{"formula": "ordered In0.75Ga0.25Te0.75Se0.25", "sg": "#8", "xc": "r2SCAN", "shortest Se–neighbor distance in the first coordination shell [Å]": 2.894, "maximum distance from Se to its first-shell neighbors [Å]": 3.000}
{"formula": "AgPt8", "sg": "#139", "xc": "rSCAN", "remark": "doubtful: it includes the strain energy of another functional's geometry", "formation energy per atom [eV per atom]": 0.04}
{"formula": "niggliite (SnPt)", "xc": "LDA", "average volume per atom [Å^3/atom]": 19.8, "experiment": "volume 19.81 Å³/atom (diffraction)"}
{"formula": "InAu3Ag", "sg": "#15", "xc": "PBEsol", "remark": "without LO-TO splitting", "highest phonon wavenumber at q = 0 (without LO–TO splitting) [cm-1]": 161}
{"formula": "Ge2HgS2Te", "sg": "#164", "case": "at p = 4.5 GPa", "xc": "AM05", "average DOS within approximately ±0.2 eV of the Fermi level [states/eV per atom]": 0.117}
{"formula": "SnNi4Nd", "sg": "#65", "xc": "MS-PBEl", "remark": "doubtful: it includes the strain energy of another functional's geometry", "formation energy per atom [eV per atom]": -0.36}
{"formula": "AlZn5Ag2", "sg": "#139", "case": "initial structure: I4/mmm", "xc": "r2SCAN-L", "average DOS within approximately ±0.2 eV of the Fermi level [states/eV per atom]": 0.312}
{"formula": "rhombohedral NiLaO3", "case": "+3% (0001) biaxial strain", "xc": "HSE06", "average volume per atom [Å^3/atom]": 11.4, "experiment": "unstrained NiLaO3 (R-3c): volume 11.25 Å³/atom (diffraction)"}
{"formula": "InCuSrS3", "sg": "#63", "case": "-1% [001] uniaxial strain", "xc": "PBEsol", "calculated minimum vertical band gap [eV]": 0.571}
{"formula": "C22H24S2", "sg": "#2", "case": "at p = 2 GPa", "xc": "DD-r2SCANH", "calculated energy gap [eV]": 4.35}
{"formula": "Mg8S3Se4Te", "sg": "P4/mmm", "xc": "HSE06", "calculated energy gap [eV]": 2.12}
{"formula": "In2Ge2S7", "sg": "#227", "case": "at p = 4 GPa", "xc": "r2SCAN", "average volume per atom [Å^3/atom]": 19.6}
{"formula": "Co2GdGe2", "sg": "#139", "xc": "PBEsol", "remark": "not the ground state", "volumetric mass density [g cm⁻³]": 9.053, "average distance from each atom to its closest neighbor [Å]": 2.458, "cell parameter a [Å]": 3.917, "cell parameter along the c axis [Å]": 10.05, "mean distance d_avg of the 16 nearest atoms from the Gd site [Å]": 3.121, "experiment": "a = 3.996, c = 10.096 Å (CeAl2Ga2 type)"}
{"formula": "C12H28NiP2Se4", "sg": "#14", "case": "at p = 1.5 GPa", "xc": "rVV10", "average volume per atom [Å^3/atom]": 9.6, "experiment": "C12H28NiP2Se4 (P21/c) at ambient pressure: volume 10.85 Å³/atom (100 K, diffraction)"}
{"formula": "Pd18Mo2MgLi3", "sg": "#107", "xc": "r2SCAN+rVV10", "average DOS within approximately ±0.4 eV of the Fermi level [states/eV per atom]": 0.844}
{"formula": "Sr2MnBr6", "sg": "R-3", "case": "on the lattice of Ca2MnBr6", "xc": "PBEsol+DMFT", "largest persistent d-electron local moment in the paramagnet [μB]": 4.858, "maximum instantaneous local moment of a d shell [μB]": 4.872}
{"formula": "CsRbPdSe2", "sg": "Imm2", "xc": "r2SCANh", "remark": "doubtful: it includes the strain energy of another functional's geometry", "relative energy vs. the C2/m ordering with 71% heteroatomic pairs [meV per atom]": 0.827}
{"formula": "ScLu3Ge4", "sg": "#8", "case": "+2% biaxial (010) strain at constant perpendicular cell length", "xc": "HSE12", "remark": "doubtful: the average over energy may be far from the value at the Fermi level itself, and can even change the other way", "average DOS within approximately ±0.2 eV of the Fermi level [states/eV per atom]": 0.344}
{"formula": "SAsF3", "sg": "Pnma", "xc": "r2SCAN+D3(BJ)", "harmonic mean of the directional hole effective masses [m_e]": 2.631}
{"formula": "ZrSe3", "sg": "#63", "case": "at p = 3 GPa", "xc": "r2SCAN+D3(BJ)", "maximum distance from Zr to its first-shell neighbors [Å]": 2.826, "ΔV/V [%]": -6.446}
{"formula": "ordered Li0.5Na0.5BiS2", "sg": "#10", "case": "constrained to the LiNaBi2Se4 lattice", "xc": "WC", "calculated minimum vertical band gap [eV]": 1.456}
{"formula": "LiVPO5", "sg": "Aem2", "xc": "LDA", "remark": "doubtful: it includes the strain energy of another functional's geometry", "formation energy per atom [eV per atom]": -2.56}
{"formula": "zircon-type VGdO4", "case": "+1.5% strain along the [110] axis, no transverse cell relaxation", "xc": "r2SCAN", "maximum spin magnetic moment on a single atom [μB]": 6.751}
{"formula": "Y8Te3", "sg": "#166", "xc": "LDA (VWN)", "calculated energy gap [eV]": 0.00}
{"formula": "B2 PdTi", "sg": "#221", "case": "at p = 2.5 GPa", "xc": "PBEsol", "average volume per atom [Å^3/atom]": 15.1, "experiment": "PdTi (Pm-3m) at ambient pressure: volume 16.08 Å³/atom (diffraction)"}
{"formula": "CuCo4W", "sg": "#216", "xc": "SevenNet-l3i5 (machine-learned potential)", "VRH shear modulus G [GPa]": 126.2, "Young's modulus (Voigt–Reuss–Hill average) [GPa]": 331.9, "elastic stiffness constant C11 [GPa]": 434.4, "elastic stiffness constant C12 [GPa]": 230.3, "elastic stiffness constant C44 [GPa]": 145.6, "Poisson's ratio (Voigt–Reuss–Hill average)": 0.315}
{"formula": "FeKO3", "sg": "#221", "case": "UUD spin structure", "xc": "HSE06", "net magnetization [μB/atom]": 0.44}
{"formula": "ordered MoSe0.25Te1.75", "sg": "#156", "case": "-2.4% (0001) biaxial strain", "xc": "rev-vdW-DF2", "remark": "doubtful: two programs disagree under rev-vdW-DF2", "effective mass of electrons [m_e]": 0.50}
{"formula": "C18H24N2O4", "sg": "#2", "case": "at p = 1 GPa", "xc": "r2SCAN+D3(BJ)", "remark": "doubtful", "effective mass of electrons [m_e]": 1.10}
{"formula": "Ga5InP2As4", "sg": "#6", "case": "+1.2% (001) biaxial strain", "xc": "HSE06", "effective mass of electrons [m_e]": 0.07}
{"formula": "SnTeS4", "sg": "P2/m", "case": "+4.5% shear strain between [100] and [010]", "xc": "rev-vdW-DF2", "effective mass of electrons [m_e]": 0.37}
{"formula": "FrLi3S2", "sg": "P-3m1", "xc": "vdW-DF2", "formation energy per atom [eV per atom]": -1.27}